Calculated properties

Task: estimate the r2SCAN result for YFe2Al (P63/mmc).
Answer: ΔEf -0.19 eV per atom

Q: What does r2SCAN give for LaFe2Ge2 (#139)?
A: The lowest formation energy of an AB + BA antisite defect pair is 1.71 eV.

Task: estimate the r2SCAN+rVV10 result for monoclinic HfO2.
Answer: average volume per atom 11.4 A^3/atom
Experiment gives it a volume of 11.53 Å³/atom (diffraction).

Task: estimate the r2SCAN result for AgAuTeS3 (#11).
Answer: ΔEf -0.08 eV per atom

Task: estimate the r2SCAN result for La2O2Se (#164).
Answer: elastic shear modulus 50 GPa and elastic modulus 129 GPa

Q: What does LDA give for ScHf5N4 (#12)?
A: The ΔEf is -1.75 eV per atom.

Task: estimate the r2SCAN result for ScHfNb2C4 (#166).
Answer: density 8.05 g/cm^3, energy relative to competing phases -1 meV atom⁻¹, cohesive energy 7.54 eV per atom and N(EF) 0.22 per eV per atom

Q: What does r2SCAN give for the Ta4GeB (100) surface (#124)?
A: The work function Φ is 4.51 eV.

Task: estimate the r2SCAN result for the (1-10) surface of Lu17Al6CrO36 (P1) (remark: may be polar).
Answer: surface energy 1.70 J m-2

Q: What does r2SCAN give for the Ti5VRh6 (123) surface (#71)?
A: The work function Φ is 4.34 eV.

Task: estimate the r2SCAN+rVV10 result for CuInTeS (#24) (remark: no self-trapped carrier was found).
Answer: hole self-trapping energy 0.00 eV

Task: estimate the r2SCAN result for Zn3SeS2 (Cc).
Answer: vertical energy gap from the conduction band edge to the next band up 1.14 eV, closest approach in energy of the top valence band to the next lower band around the VBM 0.00 eV, mh* along the lightest direction 0.51 mₑ, hole effective mass in the heaviest direction 1.01 mₑ, absolute VBM offset between spin channels 0.00 eV and vertical energy spacing from the valence band edge to the next band below 0.03 eV

Q: What does r2SCAN+rVV10 give for Dy5Se7 (#12)?
A: The density is 7.44 g/cm^3, the energy relative to competing phases is 6 meV atom⁻¹ and the N(EF) is 0.13 per eV per atom.

Q: What does HSE06 give for Ba2TmCl7 (#14) (remark: 4f levels left out)?
A: The calculated E_gap is 6.36 eV.

Task: estimate the HSE06 result for In2Te5 (#12).
Answer: calculated E_gap 1.10 eV

Task: estimate the r2SCAN+rVV10 result for Sb4Te2Se (R-3m).
Answer: average volume per atom 31.0 A^3/atom